Simulation summary

C15 ScCo₂ | revTPSS | lattice constant a 6.808 Å [experiment: a = 6.928 Å (MgCu2 type)]
chalcopyrite AgGaS₂ | hybrid DFT (HSE06) | lattice constant a 5.763 Å | lattice constant c 10.443 Å [experiment: a = 5.755 Å]
Ba₂YInSe₅ (Cmc2₁, no. 36) | DFT (r2SCAN) | lattice constant a 4.286 Å | lattice constant b 19.016 Å | lattice constant c 13.435 Å [experiment: a = 4.252, b = 18.74, c = 13.271 Å (153 K, diffraction, on the paper's own axes)]
NaInTe₂ (I4/mcm, no. 140) | BLYP | lattice constant a 8.737 Å | lattice constant c 7.496 Å [experiment: a = 8.33, c = 7.27 Å]
pyrite-type ZnS₂ | r²SCANh | lattice constant a 5.947 Å [experiment: a = 5.954 Å (pyrite, synthesized under high pressure)]
ZrSiS (P4/nmm, no. 129) | B3LYP | lattice constant a 3.593 Å | lattice constant c 8.169 Å [experiment: a = 3.544, c = 8.055 Å (tetragonal layered, powder XRD)]
B20 FeGe (P2₁3, no. 198) | revTPSS | lattice constant a 4.593 Å [experiment: a = 4.7 Å (cubic B20)]
NdTe₂ (P4/nmm, no. 129) | hybrid DFT (HSE06) | lattice constant a 4.481 Å | lattice constant c 9.132 Å [experiment: a = 4.413, c = 9.026 Å (diffraction)]